Calculations on Li2SnSe3 in Imm2 with B3LYP yield an average volume per atom of 26.7 A^3/atom. Experiment gives Li2SnSe3 (Cc) a volume of 25.08 Å³/atom (173 K, diffraction).
Calculations on tetragonal Ba2ZrS2Te2 in I4/mmm, No. 139 with DFT (PBEsol) yield an average volume per atom of 30.4 A^3/atom.
Calculations on monoclinic KCuC2 in C2/m, No. 12 with OFR2 yield an average volume per atom of 21.6 A^3/atom. Experimentally, KCuC2 (P42/mmc) has a volume of 22.92 Å³/atom (diffraction).
Calculations on monoclinic ZrBiSe in C2/m, No. 12 with PET-OMAD-S (machine-learned potential) yield an average volume per atom of 24.1 A^3/atom.
With DFT (PBEsol), we obtain for scheelite-type BaWO4 in I41/a, No. 88 (+2% (001) biaxial strain) an average volume per atom of 16.8 A^3/atom.
Calculations on WVSi2C4 in P3m1 with DFT (PBEsol) yield an average volume per atom of 11.1 A^3/atom.
With HSE06 hybrid DFT, we obtain for monoclinic Mg2Hg4Se5S in Cm, No. 8 an average volume per atom of 27.7 A^3/atom.
With PET-MAD-S 1.6 (machine-learned potential), we obtain for rhombohedral MgCdSeTe in R3m, No. 160 an average volume per atom of 30.8 A^3/atom.
With r2SCAN meta-GGA, we obtain for rhombohedral KAlSbH in R3m, No. 160 an average volume per atom of 26.1 A^3/atom.
Calculations on tetragonal TiW2Sb in P42/mmc, No. 131 with DFT (PBEsol) yield an average volume per atom of 16.4 A^3/atom.
Calculations on 2H-ScCuO2 in P63/mmc (-2% uniaxial strain along [1-100]) with DFT (PBEsol) yield an average volume per atom of 12.4 A^3/atom. As measured, unstrained ScCuO2 (P63/mmc) has a volume of 12.74 Å³/atom (290 K, diffraction).
With SG4, we obtain for trigonal In2Ga2As3Sb in P3m1, No. 156 (uniaxial strain ε = +1.6% along [1-100]) an average volume per atom of 27.0 A^3/atom.
Calculations on tetragonal Sr4ZnO5 in I4, No. 79 with HSE06 hybrid DFT yield an average volume per atom of 15.8 A^3/atom.
Calculations on Na5LiCl3Br3 in P1 with r2SCAN+rVV10 yield an average volume per atom of 29.6 A^3/atom.
Calculations on In2BSb3 in P3m1 with SG4 yield an average volume per atom of 28.6 A^3/atom.
Calculations on tetragonal ordered Ta0.2Nb0.8 in I4/mmm, No. 139 with PET-OMAD-S (machine-learned potential) yield an average volume per atom of 17.6 A^3/atom.
With r2SCAN meta-GGA, we obtain for orthorhombic Al3AsSb2 in Imm2, No. 44 an average volume per atom of 27.1 A^3/atom.
With PET-MAD-S 1.6 (machine-learned potential), we obtain for Al3BN2As2 in Cm an average volume per atom of 14.0 A^3/atom.
With optB88-vdW, we obtain for cubic Zn3IrSn8 in Pm-3m, No. 221 an average volume per atom of 24.9 A^3/atom.
With r2SCAN meta-GGA, we obtain for orthorhombic Ca3PdAs4 in Immm, No. 71 an average volume per atom of 24.2 A^3/atom.
With HSE06 hybrid DFT, we obtain for monoclinic Sr2MnO3 in C2/m, No. 12 an average volume per atom of 14.7 A^3/atom.
Calculations on tetragonal Ta2Al3 in P4/m, No. 83 with HISS+SOC yield an average volume per atom of 16.1 A^3/atom.
Calculations on tetragonal NbMo2Pt in P42/mmc, No. 131 with MACE-MPA-0 (machine-learned potential) yield an average volume per atom of 16.2 A^3/atom.
Calculations on tetragonal TiWSi in I4mm, No. 107 with r2SCAN meta-GGA yield an average volume per atom of 14.9 A^3/atom.